DFT results

TiSn4S2Se8 (space group P3m1), As substituting for S (site 2 of 2), 1 in 6 by PET-MAD-S 1.6+D3(BJ) (machine-learned potential) => substitution energy 1.97 eV
BaSrIn(110) slab (space group F4̄3m), 14.4 Å film by r2SCAN+SOC => E_vac − EF 2.71 eV
Sc₃NbO (space group R3̄m), niobium-site bismuth (BiNb), 1 in 7 by PET-MAD-S 1.6 (machine-learned potential) => substitution energy -3.17 eV
LaYRu₂Zn (space group Cm), yttrium-site hafnium (HfY), 1 in 6 by GGA-PBEsol => substitution energy 0.15 eV
Ni3Si (space group Pm-3m), Ru substituting for Ni, 1 in 24 by r2SCAN+rVV10 => substitution energy 0.95 eV
CdGa₆N₂P₅ (space group Imm2), close pair by r²SCAN => highest spin magnetic moment among all atomic sites 0.123 Bohr magnetons
LiH₃N₃C₃O₃Cl (space group R3m), neutral oxygen-site vacancy (VO), 28-atom cell, from the pure elements by MACE-MPA-0 (machine-learned potential) => E_form 4.53 eV
YPd₂ZnGa₂(112̄0) slab (space group P3̄m1), 4.3 Å film by HSE => E_vac − EF 4.39 eV
Bi₃InSb₂Te₉ (space group Cm), 2D form, 1 layer by rVV10 (remark: doubtful) => EA 4.76 eV
TaMnGe(101̄0) slab (space group P6̄2m), 11.1 Å film by HSE12s => calculated energy band gap 0.00 eV
L21 TiFe₂Al(110) slab, 4.1 Å film by r²SCAN (remark: doubtful) => mean density of states in a window of roughly ±0.2 eV centred on EF 0.680 states/eV per atom, spin polarization ratio near the Fermi energy -61.77 %, highest spin magnetic moment among all atomic sites 2.400 Bohr magnetons
Fr₂Zn₂Te₃(010) slab (space group C2/m), 8.9 Å film by HSE (remark: doubtful: the cells may differ in a second way, such as a distortion that only some of them made, so their differences needn't come from the stated change) => surface energy 0.10 J/m^2
Ti3Cu4 (space group I4/mmm) by BEEF-vdW => mean density of states in a window of roughly ±0.4 eV centred on EF 0.582 states/eV per atom, spin polarization ratio near the Fermi energy 2.13 %, highest spin magnetic moment among all atomic sites 0.313 Bohr magnetons [experiment: ordered moment 0.17 μB (single crystal, for Ti, 5 K, single-crystal neutron diffraction)]
SrMg₂SnSi (space group I4mm) by PET-MAD-S 1.6 (machine-learned potential) => elastic constant C44 33.15 GPa, Hill-averaged Poisson ratio 0.203, polycrystalline longitudinal sound velocity 4.940 km/s, polycrystalline transverse sound velocity 3.015 km/s, θD from elastic constants 338.7 K
TiVO₄ (space group Pnc2), neutral oxygen-site vacancy (v_O) (next to 1 Ti and 2 V), 24-atom cell, from the pure elements by r²SCAN => E_form 4.00 eV
Sc₃Hf₂NbN₆ (space group C2/m) by r²SCAN => mean density of states in a window of roughly ±0.4 eV centred on EF 0.293 states/eV per atom
Mg₂PdSn₂, (101) surface slab, about 9 Å thick (on the ordered crystal's own axes), with Zn for the outermost Mg by GGA-PBEsol => mean density of states in a window of roughly ±0.2 eV centred on EF 0.239 states/eV per atom
W₆Ni₇(101̄1) slab (space group R3̄m), 12.1 Å film by r²SCAN => mean distance to the closest neighbouring atom 2.448 Å, geometric slab thickness excluding atomic radii 11.49 Å, shortest nearest-neighbor distance 2.307 Å
La₃Pt₂Zn₄ (space group C2/m), platinum-site nickel (NiPt), 1 in 6 by GGA-PBEsol => substitution energy 1.60 eV
LaTe₂S, neutral tellurium-site vacancy (VTe) in a sheet, 32-atom cell by HISS (remark: doubtful) => E_vac − EF 5.10 eV
fluorite-type PtSn2 (space group Fm-3m), (110) surface, 9.1 Å film by r2SCAN+SOC => E_vac − EF 4.49 eV
Sr₂MgZn(112̄0) slab (space group R3m), 4.7 Å film by WC (remark: doubtful: it includes the strain energy of another functional's geometry) => surface energy 0.64 J/m^2
potassium tantalate (space group C2/c) by HSE => atomic volume 16.3 Å^3/atom [experiment: KTaO3 (Pm-3m): volume 12.69 Å³/atom (298 K, diffraction)]
Rb2Na3Br5 (space group C2/m), (010) surface, 8.9 Å film by HSE => E_vac − E_VBM 6.34 eV
MgAgCu₂(100) slab (space group I4̄m2), 3.8 Å film by MGGAC (remark: doubtful) => E_vac − EF 3.79 eV
LaIrZn (space group P6̄m2) by GGA-PBEsol => calculated energy band gap 0.00 eV
Ba₅Ca(110) slab (space group P4/mmm), 10.3 Å film by r2SCAN+SOC => E_vac − EF 2.42 eV
TaNi5 (space group C2/m) by optB88-vdW (remark: doubtful: it includes the strain energy of another functional's geometry) => ΔHf -0.26 eV per atom
magnesium orthosilicate (space group Cmc2₁), silicon-site gold (AuSi), 1 in 10 by HISS => calculated largest gap near EF 3.129 eV, calculated energy of the lowest unoccupied state relative to the highest occupied state 2.902 eV, total magnetization of the cell 1 Bohr magnetons, highest spin magnetic moment among all atomic sites 0.439 Bohr magnetons [experiment: undoped Mg2SiO4 (forsterite, olivine, Pnma): band gap 8.8 eV (approximate)]
AuBiO₂(001) slab (space group P2₁/m), 11.8 Å film by HSE => E_vac − E_VBM 5.32 eV
Na₂FeBr₄ (space group Cmmm), bromine-site chlorine (ClBr) (5-fold site), 12.5% Cl by HSE (remark: doubtful: the cells may be in different spin or electronic states, so their differences needn't come from the stated change) => calculated largest gap near EF 3.732 eV, calculated energy of the lowest unoccupied state relative to the highest occupied state 3.732 eV
In₂Ga₆AsSb₇ (space group Cm) by HSE => calculated energy of the lowest unoccupied state relative to the highest occupied state 0.056 eV